Simulation summary

* ordered LaP0.5Sb0.5 (P4/mmm): DFT (r2SCAN) softest optical mode frequency at q = 0 (negative if unstable) 64.93 cm⁻¹
* Co3NiCu8 (P-3m1): DFT (r2SCAN) softest optical mode frequency at q = 0 (negative if unstable) 98.24 cm⁻¹
* ScZn2SbO6 (R3), +2.4% uniaxial strain parallel to [0001]: DFT-PBEsol softest optical mode frequency at q = 0 (negative if unstable) 92.61 cm⁻¹, average high-frequency dielectric constant 4.719, directionally averaged long-wavelength refractive index 2.172, extraordinary minus ordinary refractive index -0.009
* Ca2CdSeO6 (R3), in the Ca2CdTeO6 lattice: DFT (r2SCAN) softest optical mode frequency at q = 0 (negative if unstable) 103.3 cm⁻¹, average high-frequency dielectric constant 4.219, directionally averaged long-wavelength refractive index 2.054
* ordered Ge0.5Si0.5C (P-4m2): DFT-PBEsol softest optical mode frequency at q = 0 (negative if unstable) 282.2 cm⁻¹, mean κ_lat (T = 300 K) 219.4 W/(m K), κ_L perpendicular to c at 300 K 239.2 W/(m K), lattice thermal conductivity parallel to c (300 K) 179.7 W/(m K), average κ_L at 300 K (isotopically pure) 335.2 W/(m K)
* CaB2SnO6 (R-3c): MACE-MPA-0 (machine-learned potential) softest optical mode frequency at q = 0 (negative if unstable) 57.90 cm⁻¹
* RhPtAl2 (Cmmm), in the RhNiAl2 lattice: HSE03 (remark: doubtful: it relaxed to a cell whose proportions differ from the given one's by over 8%) softest optical mode frequency at q = 0 (negative if unstable) 86.75 cm⁻¹
* cesium hafnium bromide (Cs2HfBr6) (P-3m1): DFT-PBEsol softest optical mode frequency at q = 0 (negative if unstable) 33.64 cm⁻¹, average high-frequency dielectric constant 3.602, directionally averaged long-wavelength refractive index 1.898, extraordinary minus ordinary refractive index -0.035
* K5AuCl4 (C2/m): PET-OMAD-S (machine-learned potential) softest optical mode frequency at q = 0 (negative if unstable) 37.80 cm⁻¹
* γ-TeO2 (P212121): DFT-PBEsol softest optical mode frequency at q = 0 (negative if unstable) 56.38 cm⁻¹, average high-frequency dielectric constant 5.433, directionally averaged long-wavelength refractive index 2.331 [expt.: TeO2 (alpha, tetragonal paratellurite, P41212): electronic permittivity = 5.38 (single crystal, along c, 300 K, FT-IR reflectance); TeO2 (amorphous): refractive index = 2.239 (at 486.1 nm, ellipsometry)]
* Ta3Mo3Al2C4 (P3m1): PET-MAD-S 1.6 (machine-learned potential) softest optical mode frequency at q = 0 (negative if unstable) 51.13 cm⁻¹
* Cs2ZnCl4 (I4/mmm): BEEF-vdW softest optical mode frequency at q = 0 (negative if unstable) -91.93 cm⁻¹
* VNi (P4/mmm): PET-OMat-S (machine-learned potential) softest optical mode frequency at q = 0 (negative if unstable) 202.2 cm⁻¹
* Ru2AlP (P4/mmm): DFT-PBEsol softest optical mode frequency at q = 0 (negative if unstable) 120.8 cm⁻¹, phonon-limited basal-plane resistivity at 300 K 5.570 μΩ cm, phonon-induced electrical resistivity in the c direction at 300 K 7.042 μΩ cm, EPC constant λ 0.193, electronic mean free path ℓ at 300 K 31.55 nm
* SiGe2 (P-3m1): DFT (r2SCAN) softest optical mode frequency at q = 0 (negative if unstable) 66.95 cm⁻¹, mean κ_lat (T = 300 K) 54.97 W/(m K), κ_L perpendicular to c at 300 K 60.44 W/(m K), lattice thermal conductivity parallel to c (300 K) 44.03 W/(m K), average κ_L at 300 K (isotopically pure) 62.66 W/(m K)
* SiSSe (C2/m): r2SCAN+D3(BJ) softest optical mode frequency at q = 0 (negative if unstable) 61.23 cm⁻¹